First-principles data

| Crystal | Symmetry | System | Method | Remark | Result | experimental value |
|---|---|---|---|---|---|---|
| rhombohedral Al2O3 | R3m | neutral vacancy on the O sublattice (site 3 of 3), 35-site supercell, μ_Al at the Al-rich limit | PBEsol | - | energy of formation 1.8 eV | - |
| α-cristobalite SiO2 | - | - | LDA | - | ΔH_f -3.0 eV/atom | formation enthalpy -904.55 kJ/mol (low cristobalite (α), 298 K) |
| (110) tetragonal HfZrO4 surface | I41/a | slab thickness = 5.4 Å | HSE06@PBE | - | calculated lowest direct bandgap 4.768 eV | - |
| tetragonal SrSi2 | - | neutral vacancy on the Si sublattice, supercell of 30 atoms | r²SCAN+rVV10 | - | average DOS within approximately ±0.4 eV of the Fermi level 0.318 states/eV per atom | - |
| orthorhombic GeS | Pnma | - | HSE06@PBE | - | calculated lowest direct bandgap 1.770 eV | smallest direct gap 1.6 eV (single crystal, room-temperature absorption) |
| Nb2SSe3 | P3m1 | N substituting for S, 1 in 4 | PBE+D3(BJ) | doubtful | average DOS within approximately ±0.4 eV of the Fermi level 0.666 states/eV per atom | - |
| zinc-blende MgSe | F-43m | (110) surface, 8.4 Å film | HSE06@PBE | - | ionisation energy 6.9 eV | - |
| ferroelectric orthorhombic ZrO2 | - | - | r²SCAN | doubtful: it includes the strain energy of another functional's geometry | ΔH_f -3.8 eV/atom | ZrO2 (P21/c): formation enthalpy -1101 kJ/mol (at 298.15 K) |
| monoclinic Ga3SeS2 | C2/m | sheet, 2 monolayers | r²SCAN+rVV10 | - | E_vac − E_CBM 3.7 eV | - |
| triclinic SnSi3 | P1 | P dopant on a Si site (site 9 of 9), site fraction 1/18 | r²SCAN | - | average DOS within approximately ±0.4 eV of the Fermi level 0.169 states/eV per atom | - |
| (110) tetragonal FeCoNiAl surface | P4mm | slab thickness = 6.1 Å | EAM (force field) | - | surface energy σ 1.6 J/m2 | - |
| (001) tetragonal gamma-LiAlO2 surface | - | slab thickness = 9.4 Å | r²SCAN | doubtful: it includes the strain energy of another functional's geometry | surface energy σ 1.8 J/m2 | - |
| (11-20) rhombohedral NiPt surface | R-3m | slab thickness = 8.0 Å | PBEsol | - | net magnetic moment μ 0.6 Bohr magnetons per atom | - |
| Zn3Pb5O8 | P4mm | - | PBE+D3 | - | calculated widest gap in the density of states around E_F 0.451 eV; calculated occupied-unoccupied gap 0.451 eV | - |
| BaTiTe2H2 | Pmm2 | neutral H vacancy (2-fold site), under +0.75% of biaxial strain in the (100) plane (on the ordered crystal's own axes), 24-atom cell | LDA | - | cell spin magnetic moment 0.997 Bohr magnetons; largest local spin magnetic moment μ_spin 0.354 Bohr magnetons | - |
| YLuCl6 | - | Te dopant on a Cl site in a sheet, site fraction 1/24 | PBEsol | - | ionisation energy 6.6 eV | - |
| cubic Laves phase LaIr2 | - | Ca dopant on a La site, site fraction 1/8 | PBEsol | - | average DOS within approximately ±0.4 eV of the Fermi level 0.707 states/eV per atom | - |
| hexagonal TaWN2 | P-6m2 | - | r²SCAN | - | average volume per atom 11 Å³/atom | - |
| Ga4AlAs5 | I-4 | neutral Al-on-Ga antisite, 30-atom cell | PBEsol | - | calculated widest gap in the density of states around E_F 0.786 eV; calculated occupied-unoccupied gap 0.786 eV | Al0.2Ga0.8As (alloy, F-43m): band gap 1.7 eV (film, host layers of quantum well solar cell) |
| monoclinic LaScO3 | C2/m | - | SevenNet-l3i5 (machine-learned potential) | - | ΔH_f -3.5 eV/atom | - |
| cubic AlIn3N4 | P-43m | Cd dopant on an Al site, site fraction 1/4 | LDA | doubtful: it includes the strain energy of another functional's geometry | substitution energy E_sub 5.2 eV | - |
| Sc2ZnGeO6 | R3 | F substituting for O (4-fold site), 4.17% F | PW91 | - | cell spin magnetic moment 1 Bohr magnetons; largest local spin magnetic moment μ_spin 0.340 Bohr magnetons | - |
| LiB2C4 | Amm2 | (010) surface, 11.8 Å film | PBEsol+D3 | - | average DOS within approximately ±0.2 eV of the Fermi level 0.432 states/eV per atom | - |
| (100) tetragonal Sr2ZrTiO6 surface | I4/m | slab thickness = 11.2 Å | PET-MAD-S 1.6 (machine-learned potential) | - | surface energy σ 1.2 J/m2 | - |
| YScAl2N4 | Pmm2 | - | PBE | - | average volume per atom 11 Å³/atom | - |
| (101) tetragonal Ta2Si surface | I4/mcm | slab thickness = 9.7 Å | PBEsol | - | work function 4.1 eV | - |
| monoclinic Ti5CN4 | C2/m | neutral vacancy on the Ti sublattice (next to 2 C and 4 N), supercell size: 30 atoms, reference: pure elements | PBEsol | - | energy of formation 4.8 eV | - |
| (001) tetragonal CoCu2 surface | I4/mmm | slab thickness = 16.5 Å | PBEsol | - | average nearest-neighbor distance ⟨d_NN⟩ 2.459 Å; extent of the slab's atomic coordinates along the surface normal 14.63 Å; smallest interatomic separation 2.459 Å | - |
| corundum-type In2O3 | R-3c | (0001) surface, 7.2 Å film | PBEsol+D3(BJ) | - | surface energy σ 1.5 J/m2 | - |
| (10-10) wurtzite InAs surface | P63mc | slab thickness = 14.9 Å | PBE | - | ionisation energy 4.8 eV | InAs (F-43m): ionisation energy 5.31 eV (photothreshold) |
| trigonal Ga12Te9Se2S | P31m | - | PBE | doubtful: it includes the strain energy of another functional's geometry | ΔH_f -0.4 eV/atom | - |
| orthorhombic Ga2InP2As | Imm2 | - | HSE06@PBE | - | calculated lowest direct bandgap 1.508 eV | - |